- AlGa2B3N6(010) surface (Cm), 8.6 Å film: LDA (remark: doubtful: the cells may differ in a second way, such as a distortion that only some of them made, so their differences needn't come from the stated change) VBM depth below vacuum 5.56 eV
- CuZnO2, (110)-cut slab, about 8 Å thick ({110} on the underlying tetragonal axes), with Mg for the outermost Cu: PBEsol VBM depth below vacuum 4.50 eV
- CsCl-type CsI(110) surface, 6.4 Å film: LDA VBM depth below vacuum 5.21 eV [lab value: CsI (Pm-3m): ionisation energy 6.45 eV (photoelectric threshold)]
- rocksalt SrS(001) surface (Fm-3m), 17.9 Å film: HSE06@PBE VBM depth below vacuum 5.27 eV
- CdZnS2 (R3m), (11-20) surface, 5.9 Å film: PBE VBM depth below vacuum 5.95 eV
- Hf2ZrS6 (C2/m), sheet, 2 layers: HSE06@PBE VBM depth below vacuum 6.88 eV
- PbGe3Se4, isolated sheet: PBE (remark: doubtful) VBM depth below vacuum 4.80 eV
- Ga2AlAs3(11-20) surface (P3m1), 6.0 Å film: HSE06@PBE VBM depth below vacuum 5.55 eV
- Ca2PI (R-3m), (11-20) surface, 17.2 Å film: PBE VBM depth below vacuum 3.90 eV
- BiTaO4(110) surface (I41/amd), 7.9 Å film: HSE06@PBE VBM depth below vacuum 8.24 eV
- SnGeH, isolated sheet: r2SCAN+rVV10 VBM depth below vacuum 4.86 eV
- In2AlGa3Se4S2, isolated sheet: PBE+D3(BJ) (remark: doubtful) VBM depth below vacuum 5.74 eV
- HgTiN2 (P3m1), (11-20) surface, 6.9 Å film: LDA VBM depth below vacuum 4.91 eV
- K2PtC2, (11-20)-cut slab, about 10 Å thick (on the ordered crystal's own axes): HSE06@PBE VBM depth below vacuum 2.96 eV
- Sn2Ge2Se3S5, isolated sheet: PBE (remark: doubtful) VBM depth below vacuum 6.18 eV
- layered hexagonal AlN (P63/mmc), (11-20) surface, 5.0 Å film: HSE06 VBM depth below vacuum 5.79 eV [lab value: AlN (P63mc): ionisation energy 9.5 eV (air-exposed epitaxial film, unchanged after sputter and anneal, synchrotron ARUPS)]
- V2Cl3Br3, S-for-Cl substitution in a sheet, 8.33% S: HSE06 (remark: doubtful: the cells may differ in a second way, such as a distortion that only some of them made, so their differences needn't come from the stated change) VBM depth below vacuum 7.65 eV
- Mo3SSe4Te (Cm), isolated sheet, 2 layers: PBE+D3(BJ) (remark: doubtful) VBM depth below vacuum 5.39 eV
- Mg2Hg2ZnTe5 (Cm), (010) surface, 4.5 Å film: PBE0@PBE VBM depth below vacuum 6.25 eV
- Sc3InAlN5(110) surface (I4mm), 6.7 Å film: PBE VBM depth below vacuum 3.89 eV
- Zn2PI, isolated sheet: PBE+D3 (remark: doubtful) VBM depth below vacuum 4.09 eV
- MgGeN2(11-20) surface (P3m1), 9.6 Å film: HSE06 VBM depth below vacuum 5.61 eV
- CdHgZn2Cl8, isolated sheet: r2SCAN VBM depth below vacuum 7.93 eV
- CdSnS3(11-20) surface (R-3), 9.9 Å film: PBEsol VBM depth below vacuum 6.34 eV
- YSc4N5(100) surface (C2/m), 13.9 Å film: PBEsol VBM depth below vacuum 3.85 eV
- AlInO3 (P63/mmc), (10-10) surface, 8.5 Å film: r2SCAN VBM depth below vacuum 5.90 eV
- tetragonal SrTiO3(100) surface, 8.2 Å film: r2SCAN VBM depth below vacuum 6.40 eV [lab value: SrTiO3 (cubic perovskite, Pm-3m): ionisation energy 7.5 eV ((001) face, photoelectron spectroscopy)]
- Cs2HF(11-20) surface (R-3m), 4.4 Å film: PBEsol+D3(BJ) VBM depth below vacuum 3.11 eV
- rutile MgF2(110) surface (P42/mnm), 16.4 Å film: PBE VBM depth below vacuum 8.83 eV
- In4TeSeS2 (Cm), isolated sheet, 1 layer: r2SCAN+D4 (remark: doubtful) VBM depth below vacuum 5.87 eV
- Pt3SeS5 (R3), isolated sheet, 1 layer: LDA (remark: doubtful) VBM depth below vacuum 6.55 eV
- t-HfO2(101) surface, 11.9 Å film: HSE06 VBM depth below vacuum 7.87 eV